At the GGA-PBEsol level, V2C (space group P-3m1) shows a density of electronic states g(E) within roughly 0.2 eV on either side of the Fermi level of 0.526 states/eV per atom, a mean magnitude of the group velocity on the Fermi surface of 2.115 10⁵ m/s and a basal-plane ρλ of 25.51 10⁻¹⁶ Ω m².
According to EAM (force field), TaMo2 (space group I4/mmm) has a c44 of 103.5 GPa, a polycrystalline Poisson's ratio ν (Hill average) of 0.316, an isotropic aggregate V_P of 5.417 km/s, a transverse acoustic velocity v_T in polycrystalline form of 2.812 km/s and an elastic-constant Debye temperature T_D of 369.5 K.
According to r²SCAN, PbTiO3 (space group P4mm) (at 12 GPa) has a harmonic average of the effective mass of holes over crystal directions of 0.435 m_0.
According to PET-MAD-S 1.6 (machine-learned potential), NbTaHfN3 (space group I4mm, no. 107) has a c44 of 85.19 GPa, a polycrystalline Poisson's ratio ν (Hill average) of 0.288, an isotropic aggregate V_P of 5.792 km/s, a transverse acoustic velocity v_T in polycrystalline form of 3.162 km/s and an elastic-constant Debye temperature T_D of 470.4 K.
According to LDA, Cs2GeCl6 (space group Fm-3m) has a calculated minimum direct energy gap of 1.865 eV.
According to GGA-PBE, AlB2-type vanadium diboride (space group P6/mmm, no. 191) has a density of electronic states g(E) within roughly 0.2 eV on either side of the Fermi level of 0.411 states/eV per atom and a mean magnitude of the group velocity on the Fermi surface of 4.833 10⁵ m/s.
According to GGA-PBEsol, α-gallium fluoride has a bulk modulus of 40 GPa. Experiment gives GaF3 (R-3c) a bulk modulus of 28 GPa (powder, angle-dispersive X-ray diffraction up to 10 GPa).
According to LDA, antiperovskite InTi3N has a volume per atom of 13.9 Å3/atom.
According to AM05, α-lithium aluminate has a volume per atom of 8.1 Å3/atom. When LiAlO2 (P41212) is measured, the volume is 10.43 Å³/atom (345 K, diffraction).
According to HSE, K2Te (potassium telluride) (space group Fm-3m, no. 225) ((001)-plane biaxial strain: +1%) has a calculated minimum direct energy gap of 2.921 eV.
At the GGA-PBEsol level, beta-tin silicon (space group I41/amd, no. 141) shows a volume per atom of 15.0 Å3/atom. In experiments on Si (Fd-3m), the volume is 20.02 Å³/atom (diffraction).
According to GGA-PBEsol, Ni2HfSi2 (space group I4/mmm, no. 139) has a ρ_calc of 8.840 g/cm^3, a ⟨d_NN⟩ of 2.365 angstrom, an a-axis lattice constant of 3.711 angstrom, a c lattice constant of 9.604 angstrom and a ⟨d_NN⟩ (Hf site, 16-fold coordination) of 2.949 angstrom.
According to r²SCAN, Cu2La (space group P6/mmm, no. 191) (uniaxial strain ε = +2.4% along [0001]) has a basal-plane ρλ of 10.06 10⁻¹⁶ Ω m², a ρ_0λ along c of 15.95 10⁻¹⁶ Ω m², a strain energy of 1.670 meV/atom and an applied uniaxial stress (σ > 0 for tension) of 1.185 GPa.
According to LAK, ordered Sr0.5Ca0.5Pd2P2 (space group Cmmm, no. 65) has a density of electronic states g(E) within roughly 0.4 eV on either side of the Fermi level of 0.356 states/eV per atom.
According to GGA-PBEsol, Y2C (diyttrium carbide) (space group R-3m, no. 166) (uniaxial strain ε = -3% along [0001]) has a density of electronic states g(E) within roughly 0.2 eV on either side of the Fermi level of 0.972 states/eV per atom, a mean magnitude of the group velocity on the Fermi surface of 2.137 10⁵ m/s, an orientationally averaged unscreened plasma frequency of 2.521 eV, an intraband plasma energy for polarisation parallel to the basal plane of 2.807 eV, a bare c-axis plasma frequency ω_p,c of 1.817 eV and a ρ_0λ averaged over transport directions of 17.75 10⁻¹⁶ Ω m².
According to r²SCAN, ordered Mg0.5Zn0.5Se (space group R-3m, no. 166) (+2.25% shear deformation between [11-20] and [0001]) has a calculated minimum direct energy gap of 1.101 eV.